First-principles data

Ba2Ca(BO3)2 (C2/m)
functional: r²SCAN
orientation-averaged linear expansion coefficient α(300 K): 12.8 10⁻⁶/K
full-QHA average linear expansion coefficient α at 300 K: 13.9 10⁻⁶/K
mean Gruneisen coefficient γ(300 K): 1.40
rate of pressure rise with temperature at constant volume at 300 K: 2.9 MPa/K
volumetric expansion from zero-point vibrations relative to the static lattice: 0.79 % of volume
volume V at T = 300 K: 14.06 Å³ per atom
experimental value: volume = 13.76 Å³/atom (diffraction)